First-principles data

Q: What does PBE+D3(BJ) give for the point defect Br_S in SnZrSSe₃ (P3m1) (1-in-4 replacement)?
A: The lattice constant a is 3.751 Å, the lattice constant c is 12.07 Å, the mean distance from the doped site to its 3 nearest neighbours is 2.816 Å and the change in volume per atom is 0.898 %.

Task: estimate the DFT-PBE result for face-centered cubic copper.
Answer: lattice constant a 3.633 Å, density 8.799 g/cm³, mean distance to the nearest neighbour 2.569 Å and mean distance from Cu to its 12 nearest neighbours 2.569 Å
In the lab, it shows a = 3.6 Å and a density of 8.96 g/cm³ (fc cubic, 293 K).

Task: estimate the r2SCAN+D3(BJ) result for Nb substituting for W in WMoS4 (P-6m2) (1 in 4).
Answer: lattice constant a 3.197 Å, lattice constant c 12.19 Å, mean distance from the doped site to its 6 nearest neighbours 2.436 Å and change in volume per atom 0.372 %

Q: What does DFT-PBE give for a nanosheet of MoSTe?
A: The lattice constant a is 3.367 Å, the mean distance to the nearest neighbour is 2.533 Å, the height between the outermost atoms is 3.376 Å and the mean distance from Mo to its 6 nearest neighbours is 2.580 Å.

Task: estimate the DFT-PBEsol result for the point defect W_Nb in NbTaLi₂O₆ (R3) (1-in-4 replacement).
Answer: lattice constant a 5.197 Å, lattice constant c 14.16 Å, mean distance from the doped site to its 6 nearest neighbours 1.982 Å and change in volume per atom -0.348 %

Q: What does DFT-PBEsol give for the point defect Co_Pt (site 3 of 4) in ordered PtGe₀.₂₅Si₀.₇₅ (Pm) (1-in-16 replacement)?
A: The lattice constant a is 5.584 Å, the lattice constant b is 3.602 Å, the lattice constant c is 5.964 Å, the mean distance from the doped site to its 10 nearest neighbours is 2.589 Å and the change in volume per atom is -1.477 %.

Task: estimate the DFT-PBEsol result for the point defect Bi_V (site 2 of 2) in V₃TiO₈ (C2/m) (1-in-9 replacement).
Answer: lattice constant a 9.240 Å, lattice constant b 5.855 Å, lattice constant c 4.587 Å, mean distance from the doped site to its 6 nearest neighbours 2.248 Å and change in volume per atom 5.407 %

Task: estimate the DFT-PBEsol result for GaInNAs (R3m).
Answer: lattice constant a 3.606 Å and lattice constant c 19.86 Å

Q: What does DFT-PBEsol give for Cd2SeTe (P-4m2) (under +2% of biaxial strain in the (001) plane)?
A: The lattice constant a is 4.547 Å and the lattice constant c is 6.038 Å.

Task: estimate the DFT-PBEsol result for the point defect Si_Ga in Al₂Ga₂PAs₃ (P4̄m2) (+0.5% biaxial strain in the (001) plane (indexed on the ordered cell), 1 in 8).
Answer: lattice constant a 3.994 Å, lattice constant c 11.07 Å, mean distance from the doped site to its 4 nearest neighbours 2.389 Å and change in volume per atom -0.640 %

Task: estimate the DFT-PBEsol result for the point defect Al_Si (next to 3 Pb and 1 Si) in PbSi₃ (R3m) (1-in-21 replacement).
Answer: lattice constant a 4.056 Å, lattice constant c 20.51 Å, mean distance from the doped site to its 4 nearest neighbours 2.564 Å and change in volume per atom 0.239 %

Task: estimate the rev-vdW-DF2 result for WTaTe₄ (P6̄m2).
Answer: lattice constant a 3.603 Å and lattice constant c 13.98 Å

Task: estimate the DFT-PBE result for ordered Ta₀.₅Nb₀.₅N (C2).
Answer: lattice constant a 10.78 Å, lattice constant b 5.237 Å, lattice constant c 5.836 Å, density 10.85 g/cm³, mean distance to the nearest neighbour 2.091 Å and β of the conventional cell 122.8 °

Task: estimate the PBE+D3(BJ) result for O substituting for S (site 3 of 3) in HfZrSe3S3 (Pm) (1 in 12).
Answer: lattice constant a 5.262 Å, lattice constant b 3.620 Å, lattice constant c 9.067 Å, mean distance from the doped site to its 4 nearest neighbours 2.464 Å and change in volume per atom -0.370 %

Q: What does DFT-PBEsol give for BaLi₄N₂ (I4₁/amd)?
A: The lattice constant a is 3.833 Å, the lattice constant c is 28.03 Å, the density is 3.114 g/cm³, the mean distance to the nearest neighbour is 2.093 Å and the shortest distance between two atoms is 1.921 Å.

Task: estimate the DFT-PBEsol result for monoclinic zinc tungstate.
Answer: lattice constant a 4.671 Å, lattice constant b 5.718 Å and lattice constant c 4.927 Å
When it is measured, a = 4.68, b = 5.712, c = 4.933 Å (wolframite, powder x-ray diffraction, on the paper's own axes).